DFT results

| Formula | Space group | Case | observed | Theory | Remark | Result |
|---|---|---|---|---|---|---|
| rhombohedral Mg<sub>2</sub>LaTaO<sub>6</sub> | R-3 | at p = 7.5 GPa | - | r2SCAN meta-GGA | - | energy at which optical absorption first reaches 10 per micrometre 5.072 eV; R at 589 nm 12.04 %; refractive index n (λ = 589 nm) 2.063; extinction coefficient k at 589 nm 0.000; refractive index n (λ = 193 nm) 2.213; extinction coefficient k at 193 nm 0.973 |
| C6H3F5O3Se | P-1 | at 0.5 GPa | - | HSE06+D3(BJ) | - | frequency of the lowest Γ-point optical mode (negative values denote imaginary frequencies) 19.18 1/cm |
| 2H graphite (C) | - | - | volume = 8.82 Å³/atom (diffraction) | optB88-vdW | - | V/N 8.8 A^3/atom |
| LiZn2ScO4 | I-42m | - | - | DFT (PBEsol) | - | single-crystal elastic constant C13 97.00 GPa; single-crystal elastic constant C33 139.9 GPa; single-crystal elastic constant C44 50.00 GPa; Poisson's ratio from the Hill-averaged bulk and shear moduli 0.364 |
| CoRu7 | Fm-3m | on the lattice of CoNi7 | - | r²SCAN+rVV10 | - | density of states N(E) averaged over approximately E<sub>F</sub> ± 0.2 eV 0.663 states/eV per atom; maximum atom-resolved spin moment 0.000 Bohr magnetons |
| rhombohedral Ni<sub>2</sub>CrAl<sub>3</sub>O<sub>8</sub> | R-3m | - | - | rigid-ion Morse (force field) | - | single-crystal elastic constant C44 71.21 GPa; Poisson's ratio from the Hill-averaged bulk and shear moduli 0.331; aggregate compressional wave velocity V<sub>P</sub> 8.339 km s⁻¹; transverse sound velocity v<sub>t</sub> of the polycrystalline aggregate 4.192 km s⁻¹; Θ<sub>D</sub> (elastic) 657.5 K |
| triclinic C<sub>7</sub>H<sub>6</sub>FN<sub>3</sub>O<sub>4</sub>S<sub>2</sub> | P1 | - | - | DFT-LDA | doubtful | hole effective mass (harmonic mean over directions) 5.289 m₀ |
| orthorhombic TiVCu | Cmmm | using the HfTiCu cell parameters | - | r2SCAN meta-GGA | doubtful | net magnetization 0.38 μB/atom |
| rhombohedral MgCd<sub>3</sub>STe<sub>3</sub> | R3m | - | - | DFT (PBEsol) | - | frequency of the lowest Γ-point optical mode (negative values denote imaginary frequencies) 23.80 1/cm |
| tetragonal CuO<sub>2</sub> | I4<sub>1</sub>/amd | - | - | SevenNet-0 (machine-learned potential) | doubtful: it includes the strain energy of another functional's geometry | total energy with respect to the Cmcm structure 2.14 meV atom⁻¹ |
| rhombohedral Zr<sub>2</sub>PtNiSi<sub>2</sub> | R3m | - | - | B3LYP | - | theoretical E<sub>g</sub> 1.78 eV |
| tetragonal Ni<sub>2</sub>B | I4/mcm | uniaxially strained by +0.5% along [001] | unstrained Ni2B (I4/mcm): volume = 8.82 Å³/atom (diffraction) | mBEEF | - | V/N 8.5 A^3/atom |
| monoclinic In<sub>4</sub>AlPAs<sub>4</sub> | Cm | +1% isotropic strain within the (001) plane | - | DFT (PBEsol) | - | energy difference ΔE with respect to the unstrained lattice 1.599 meV atom⁻¹; half-trace of the in-plane stress tensor (compression negative) 0.966 GPa |
| monoclinic Mn<sub>3</sub>Pd<sub>4</sub> | C2/m | - | - | r2SCAN meta-GGA | not the ground state | aggregate compressional wave velocity V<sub>P</sub> 4.582 km s⁻¹; transverse sound velocity v<sub>t</sub> of the polycrystalline aggregate 2.200 km s⁻¹; Θ<sub>D</sub> (elastic) 297.1 K |
| cubic Sm<sub>3</sub>S<sub>4</sub> | I-43d | - | - | HISS | - | theoretical E<sub>g</sub> 0.00 eV |
| monoclinic SiH<sub>4</sub> | C2/c | - | - | r²SCAN+D3(BJ) | - | median energy of optical transitions 9.073 eV |
| trigonal TiNb<sub>3</sub>CN<sub>3</sub> | P3m1 | +1.6% (0001) biaxial strain, out-of-plane dimension fixed | - | HSE06 hybrid DFT | - | density of states N(E) averaged over approximately E<sub>F</sub> ± 0.2 eV 0.345 states/eV per atom |
| monoclinic Pb<sub>3</sub>Hg<sub>2</sub>S<sub>5</sub> | C2/m | - | - | DFT (PBEsol) | - | V/N 23.9 A^3/atom |
| cubic NbCr<sub>3</sub>C<sub>4</sub> | Pm-3m | -1% isotropic strain within the (001) plane | - | r2SCAN meta-GGA | - | net magnetization 0.79 μB/atom |
| cubic LaSn<sub>2</sub>TaO<sub>6</sub> | Fm-3m | - | - | DFT-LDA | - | hole effective mass (harmonic mean over directions) 0.437 m₀ |
| PtAg | Pmmn | - | - | mBEEF | - | density of states N(E) averaged over approximately E<sub>F</sub> ± 0.4 eV 0.409 states/eV per atom |
| Au5Zn4Ge | P4/mmm | at 16 GPa | - | HISS | - | theoretical E<sub>g</sub> 0.00 eV |
| CaGd2Zn6 | P6/mmm | - | - | DFT (PBEsol) | - | ρ<sub>calc</sub> 6.888 g/cm^3; mean NN distance 2.736 Å; cell parameter a 7.664 Å; unit-cell edge length c 3.540 Å; mean bond length between the Gd site and its 12 nearest neighbours 3.107 Å |
| rhombohedral NiAgSn<sub>6</sub> | R-3 | - | - | PET-OMat-S (machine-learned potential) | - | single-crystal elastic constant C44 15.25 GPa; Poisson's ratio from the Hill-averaged bulk and shear moduli 0.400; aggregate compressional wave velocity V<sub>P</sub> 3.013 km s⁻¹; transverse sound velocity v<sub>t</sub> of the polycrystalline aggregate 1.230 km s⁻¹; Θ<sub>D</sub> (elastic) 142.3 K |
| monoclinic FeAg<sub>2</sub>CuO<sub>4</sub> | P2/m | - | - | r2SCAN meta-GGA | doubtful | density of states N(E) averaged over approximately E<sub>F</sub> ± 0.2 eV 0.147 states/eV per atom; spin polarisation of the electronic states near the Fermi level -26.00 %; maximum atom-resolved spin moment 1.810 Bohr magnetons |
| tetragonal Sc<sub>2</sub>Hf<sub>5</sub>ZrN<sub>8</sub> | I4/mmm | -1% isotropic strain within the (110) plane | - | r2SCAN meta-GGA | - | density of states N(E) averaged over approximately E<sub>F</sub> ± 0.4 eV 0.273 states/eV per atom; energy difference ΔE with respect to the unstrained lattice 4.959 meV atom⁻¹; half-trace of the in-plane stress tensor (compression negative) -6.826 GPa |
| cubic RhSi<sub>2</sub> | Fm-3m | using the RhGe<sub>2</sub> cell parameters | - | HSE06 hybrid DFT | - | theoretical E<sub>g</sub> 0.00 eV |
| L12 Cu<sub>3</sub>Ag | Pm-3m | - | - | r²SCAN+SOC | - | density of states N(E) averaged over approximately E<sub>F</sub> ± 0.2 eV 0.327 states/eV per atom |
| rhombohedral Sn<sub>5</sub>SiC<sub>4</sub> | R3m | - | - | vdW-DF-cx | - | density of states N(E) averaged over approximately E<sub>F</sub> ± 0.2 eV 0.356 states/eV per atom |
| monoclinic La<sub>3</sub>Y<sub>3</sub>P<sub>2</sub>As<sub>4</sub> | C2 | uniaxially strained by -1.5% along [010] | - | DFT (PBEsol) | - | V/N 25.4 A^3/atom |
| H-phase Ti<sub>2</sub>AlC | - | uniaxially strained by -2% along [1-100] | - | SevenNet-0 (machine-learned potential) | - | V/N 13.9 A^3/atom |
| rhombohedral B<sub>3</sub>Al<sub>5</sub>As<sub>3</sub>Sb<sub>5</sub> | R3m | - | - | vdW-DF2 | - | V/N 25.1 A^3/atom |